We ran r2SCAN+rVV10 on B2 IrAl (space group Pm3̄m, No. 221) and found that its incompressibility is 258 GPa.
When ZnIn₄SnN₆ (space group Cm, No. 8) is calculated with SevenNet-0 (machine-learned potential), the incompressibility is 120 GPa.
We ran PET-OMat-S (machine-learned potential) on GdTl₃ (space group Pm3̄m, No. 221) and found that its incompressibility is 45 GPa.
We ran MEAM (force field) on MnFeCo₂Ni₄ (space group C2/m, No. 12) and found that its incompressibility is 195 GPa.
When CdHgBe3Se5 (space group Imm2) is calculated with PET-MAD-S 1.6 (machine-learned potential), the incompressibility is 63 GPa.
When Cu₂InScO₄ (space group P2/m, No. 10) is calculated with LDA, the incompressibility is 152 GPa.
We ran SevenNet-l3i5 (machine-learned potential) on KLaZr₂O₆ (space group Pmm2, No. 25) and found that its incompressibility is 132 GPa.
When NaAu₃S₂ (space group Fd3̄m, No. 227) is calculated with MACE-MPA-0 (machine-learned potential) (remark: doubtful: the cell is unstable against strain in DFT), the incompressibility is 30 GPa.
When Tl4TiSnF12 (space group P-3m1) is calculated with MACE-MPA-0 (machine-learned potential), the incompressibility is 26 GPa.
When CoPt₂PdSi₄ (space group Pm, No. 6) is calculated with PET-OMat-S (machine-learned potential), the incompressibility is 171 GPa.
When ordered Sc₀.₅In₀.₂₅Al₀.₂₅N (space group P2/m, No. 10) is calculated with MACE-MPA-0+D3(BJ) (machine-learned potential), the incompressibility is 228 GPa.
When KVSe₂ (space group C2/c, No. 15) is calculated with MACE-MPA-0 (machine-learned potential) (remark: doubtful: it relaxed to a cell whose proportions differ from the given one's by over 8%), the incompressibility is 15 GPa.
When HfTaC₂ (space group P4/mmm, No. 123) is calculated with PBE, the incompressibility is 283 GPa.
When Ta₂NbW₂C₅ (space group C2/m, No. 12) is calculated with PET-OMAD-S (machine-learned potential), the incompressibility is 314 GPa.
When In₄GeO₈ (space group C2/m, No. 12) is calculated with SevenNet-l3i5+D3(BJ) (machine-learned potential), the incompressibility is 70 GPa.
We ran PBEsol on TiWGe (space group P-62m) and found that its incompressibility is 198 GPa.
When cubic perovskite SrTiO₃ is calculated with PET-OMat-S (machine-learned potential), the incompressibility is 169 GPa. In the lab, it shows a bulk modulus of 174.2 GPa (cubic perovskite, calculated from measured elastic constants).
We ran MACE-MPA-0 (machine-learned potential) on PtRuGeSi (space group Pmn2₁, No. 31) (remark: doubtful: it relaxed to a cell whose proportions differ from the given one's by over 8%) and found that its incompressibility is 174 GPa.
We ran GFN1-xTB (tight binding) on ZrWSSe₃ (space group P3m1, No. 156) and found that its incompressibility is 51 GPa.
We ran LDA on TiN (space group Fm3̄m, No. 225) (lattice parameters set to TiC values) and found that its incompressibility is 249 GPa. Experimentally, unstrained TiN (rock-salt, Fm-3m) has a bulk modulus of 318 GPa.
When InAlP2 (space group P3m1) is calculated with PBE, the incompressibility is 70 GPa.
When CsLaMoO₅ (space group P4/nmm, No. 129) is calculated with PBEsol, the incompressibility is 38 GPa.
When zinc-blende GaP (space group F4̄3m, No. 216) is calculated with LDA, the incompressibility is 90 GPa. As measured, it has a bulk modulus of 88.7 GPa.
We ran PBE+D3(BJ) on SnPtS4 (space group P-3m1) and found that its incompressibility is 46 GPa.